Simulation summary

DFT-r2SCAN predicts that AlBNP [P3m1] has an atomic volume of 11.5 A^3/atom.
DFT-PBEsol gives the Au-Cu-Sn compound Au2CuSn [No. 12] (at 0.5 GPa) a density of states within about 0.2 eV of the Fermi energy of 0.263 states/eV per atom and an average band velocity magnitude at E_F of 9.288 10⁵ m/s.
DFT-PBE gives Co4Hf4Ge7 [I4/mmm] an atomic volume of 15.1 A^3/atom.
SevenNet-l3i5 (machine-learned potential) gives the Ti-Ta-W compound TiTaW [No. 74] an atomic volume of 17.1 A^3/atom.
CHGNet 0.3.0 (machine-learned potential) gives the strontium hafnium titanium oxide Sr2HfTiO6 [No. 123] (-1.5% biaxial strain in the (100) plane) an elastic strain energy of 5.725 meV atom⁻¹ and an average in-plane normal stress (+ tensile, − compressive) of -4.601 GPa.
DFT-PBEsol predicts that the Au-Co-Sn compound AuCo2Sn [No. 187] (spins ferromagnetic) has a formation energy from the elements of 0.27 eV atom⁻¹.
DFT-PBEsol gives the lithium copper indium sulfide LiCuInS3 [No. 44] (at 1.5 GPa) an atomic volume of 18.1 A^3/atom.
PET-OMat-S (machine-learned potential) gives the scandium indium aluminum nitride Sc4InAl2N7 [No. 160] (+1.5% uniaxial strain along [1-100]) an atomic volume of 10.9 A^3/atom.
MACE-MPA-0 (machine-learned potential) predicts that the hafnium titanium carbide HfTiC2 [No. 123] (remark: without LO-TO splitting) has a highest Γ-point phonon frequency of 609 cm^-1.
DFT-r2SCAN gives the Mg-Ag-In compound Mg3Ag4In [No. 166] (+1% biaxial strain in the (0001) plane) an atomic volume of 18.6 A^3/atom.
SevenNet-0 (machine-learned potential) gives the chromium molybdenum nitride CrMoN2 [No. 156] a bulk modulus K of 311 GPa.
DFT-r2SCAN gives the scandium sodium zirconium oxide ScNaZr2O6 [No. 121] a computed lowest direct bandgap of 3.735 eV.
DFT-PBE gives the zirconium tantalum silicide ZrTa7Si8 [No. 47] a computed bandgap of 0.00 eV.
PET-OMat-S (machine-learned potential) predicts that the cadmium mercury sulfide CdHgS2 [No. 115] has an atomic volume of 26.6 A^3/atom.
PET-OMat-S (machine-learned potential) gives the Mg-Cu-Zn compound MgCuZn2 [No. 225] a formation energy from the elements of -0.05 eV atom⁻¹.
DFT-PBE predicts that Hf3ZrN4 [Cmmm] (at 1.5 GPa) has a unit-cell edge length a of 6.426 Å, a lattice constant b of 9.087 Å, a c-axis length of 3.210 Å, a D_calc of 12.10 g/cm^3, a mean distance to the closest neighbouring atom of 2.255 Å and a shortest N nearest-neighbour distance of 2.238 Å.
WC gives the Mg-Gd-Ir compound MgGdIr4 [No. 216] a magnetization M of 1.15 μB per atom.
MACE-MPA-0 (machine-learned potential) predicts that a freestanding sheet of GeS (-1.5% biaxial strain in its plane) (remark: without LO-TO splitting) has a highest Γ-point phonon frequency of 301 cm^-1.
In experiments on LiH2N (I-4), the volume is 8.15 Å³/atom (diffraction). PBE+D3(BJ) gives LiH2N [No. 56] an atomic volume of 7.1 A^3/atom.
PET-OMat-S (machine-learned potential) gives TiSi4C5 [No. 119] a formation energy from the elements of -0.17 eV atom⁻¹.
DFT-PBEsol gives the barium gallium hydride BaGa2H2 [No. 164] (-1.5% uniaxial strain along [0001]) (remark: without LO-TO splitting) a highest Γ-point phonon frequency of 1391 cm^-1.
DFT-r2SCAN predicts that the sodium thallium chloride NaTlCl3 [No. 225] has a formation energy from the elements of -1.21 eV atom⁻¹.
MACE-MPA-0 (machine-learned potential) gives the Fe-Pt-Ni compound Fe6PtNi [No. 123] a bulk modulus K of 199 GPa.
MACE-MPA-0+D3(BJ) (machine-learned potential) predicts that Mg4GeSiO8 [No. 216] has a VRH shear modulus G of 105.7 GPa, a Young's modulus (Voigt–Reuss–Hill average) of 261.1 GPa, an elastic tensor component C11 of 286.8 GPa, an elastic tensor component C12 of 103.1 GPa, an elastic tensor component C44 of 116.1 GPa and a Poisson's ratio (Hill) of 0.235.